Simulation summary

At the SevenNet-l3i5 (machine-learned potential) level, Lu3In2As5 (lutetium indium arsenide) [No. 12] (remark: without LO-TO splitting) shows a highest zone-center phonon frequency of 171 cm-1. At the PBE+D3(BJ) level, InTe [P63/mmc] (remark: without LO-TO splitting) shows a highest zone-center phonon frequency of 203 cm-1. At the MACE-MPA-0 (machine-learned potential) level, W3HfSi5 (tungsten hafnium silicide) [No. 8] (remark: without LO-TO splitting) shows a highest zone-center phonon frequency of 466 cm-1. According to PET-MAD-S 1.6+D3(BJ) (machine-learned potential), a 2D sheet of As2Te3 (-1.5% uniaxial strain along a shortest lattice vector) (remark: without LO-TO splitting) has a highest zone-center phonon frequency of 213 cm-1. When unstrained GaN (P63mc) is measured, the highest zone-centre phonon is 692 cm⁻¹ (300 K, inelastic x-ray scattering). According to Stillinger-Weber (force field), wurtzite GaN [P63mc] (-1.5% biaxial strain in the (11-20) plane) (remark: without LO-TO splitting) has a highest zone-center phonon frequency of 882 cm-1. According to MACE-MPA-0 (machine-learned potential), Ti5NbN6 (titanium niobium nitride) [No. 164] (remark: without LO-TO splitting) has a highest zone-center phonon frequency of 567 cm-1. According to GGA-PBEsol, NiCuAl2 intermetallic [No. 123] (+1.2% biaxial strain in the (001) plane) (remark: without LO-TO splitting) has a highest zone-center phonon frequency of 369 cm-1. According to GGA-PBEsol, KInS2 (potassium indium sulfide) [No. 166] (+0.75% biaxial strain in the (0001) plane) (remark: without LO-TO splitting) has a highest zone-center phonon frequency of 277 cm-1.